At the PET-OMat-S (machine-learned potential) level, the Pd-Li compound Pd2Li13 [P-1] shows a volume per atom of 17 A^3/atom. According to GAM, the Co-Ni-Al compound CoNiAl12 [P-1] (-1.2% uniaxial strain along [001]) has a volume per atom of 14 A^3/atom. At the r²SCAN+D3(BJ) level, C14H12Br4 [P-1] (at 1.5 GPa) shows a hole effective mass mh* harmonically averaged over directions of 1.264 m_0. At the GGA-PBEsol level, L10 NiFe [P4/mmm] (+0.75% uniaxial strain along [110]) shows a volume per atom of 11 A^3/atom. Experimentally, unstrained NiFe (P4/mmm) has a volume of 11.49 Å³/atom (diffraction). At the r²SCAN level, the Mn-Fe-Co compound MnFe3Co3 [Fmm2] (+1.2% uniaxial strain along [010]) shows a volume per atom of 12 A^3/atom. According to SCAN, ScInTe2 [P-3m1] has a density of states within about 0.2 eV of the Fermi energy of 0.118 states/eV per atom. According to GGA-PBEsol, the Co-Pd-Zn compound CoPd4Zn [P4/mmm] (at 6 GPa) has a density of states within about 0.2 eV of the Fermi energy of 0.748 states/eV per atom, a degree of spin polarisation around EF of -52.43 %, a maximum site-projected spin moment of 2.005 Bohr magnetons, a spin-orbit-induced magnetic anisotropy energy (positive for an easy axis) of -0.061 meV/atom, a MAE per unit volume (positive for easy-axis anisotropy) of -0.743 MJ/m³ and an orbital magnetic moment of the most magnetic element of 0.099 Bohr magnetons. According to TASK, scandium zirconium nitride (Sc8ZrN6) [R-3] (at 1.5 GPa) has a density of states within about 0.4 eV of the Fermi energy of 0.335 states/eV per atom. According to r²SCAN+D3(BJ), orpiment (diarsenic trisulfide) [P21/c] (-3.6% uniaxial strain along [001]) has a theoretical bandgap of 2.1 eV. Experiment gives unstrained As2S3 (monoclinic, P21/c) a band gap of 2.5 eV. At the HSE level, Cu2SiTe3 [Cc] shows a volume per atom of 26 A^3/atom. According to r²SCAN, Mo6MnFeAl4C4 [Cm] (+0.8% uniaxial strain along [010]) (remark: doubtful) has a volume per atom of 13 A^3/atom. According to SOGGA, molybdenum tungsten germanide (Mo2WGe2) [P4/mbm] has a density of states within about 0.2 eV of the Fermi energy of 0.764 states/eV per atom. According to SOGGA, the Mo-Pt-Cu compound MoPt5Cu4 [P4/mmm] (+1% biaxial strain in the (001) plane) has a theoretical bandgap of 0.0 eV. At the HSE06+D3 level, Br [Cmce] shows a theoretical Eg (direct) of 2.932 eV. According to PBEsol+U, MnBeSe2 [P-4m2] (spins up-up-down) has a magnetic moment of 0.4 μB/atom. According to PBEsol+DMFT, zirconium chromium antimonide (Zr6CrSb2) [P-62m] (-1.5% uniaxial strain along [1-100]) has a highest long-lived on-site d-electron moment in the paramagnetic (PM) phase of 0.474 Bohr magnetons, a maximum instantaneous local moment of a d shell of 2.091 Bohr magnetons and a QP mass enhancement of 1.088. According to HSE, Ga2Se2Te [I41md] (+1.5% biaxial strain in the (001) plane, other dimensions held) (remark: doubtful) has a hole effective mass mh* harmonically averaged over directions of 0.543 m_0. At the PET-OMat-S (machine-learned potential) level, indium gallium aluminum phosphide (InGa2Al3P6) [P3m1] shows a C44 of 36.59 GPa, a Poisson's ratio (Voigt–Reuss–Hill average) of 0.258, a hardness (Vickers, empirical estimate) of 6.525 GPa, a longitudinal wave speed cL in a polycrystal of 6.320 km s⁻¹, a transverse sound velocity vt of the polycrystalline aggregate of 3.610 km s⁻¹ and a Debye temperature derived from elastic moduli of 427.9 K. According to GGA-PBEsol, Ba2Zn2Se3S [P1] has a ΔEf of -1.3 eV/atom. According to HSE12+SOC, tungsten tin telluride (WSnTe4) [Cm] has a density of states within about 0.2 eV of the Fermi energy of 0.343 states/eV per atom. At the HSE level, CuAgZnBr4 [P1] (P1 order with 67% unlike pairs) shows a theoretical bandgap of 2.7 eV. According to DFT-LDA, SbGaN2 [R-3m] has a density of states within about 0.2 eV of the Fermi energy of 0.161 states/eV per atom and an average vF of 4.880 10⁵ m/s. At the vdW-DF2 level, the Co-Pd compound Co3Pd5 [P2/m] (remark: not the ground state) shows a density of states within about 0.4 eV of the Fermi energy of 1.543 states/eV per atom and a maximum site-projected spin moment of 1.736 Bohr magnetons. At the PET-OMat-S (machine-learned potential) level, the Ca-Mg-Fe-Ga compound CaMgFeGa2 [P4/mmm] (remark: not the ground state; without LO-TO splitting) shows an ω_max(Γ) of 422 cm⁻¹.